Benchmark for Er2RuIn (P4/mmm)

Volume
- calculated, r²SCAN: 22.28 Å³/atom
- experiment: 22.33 Å³/atom (293 K, diffraction)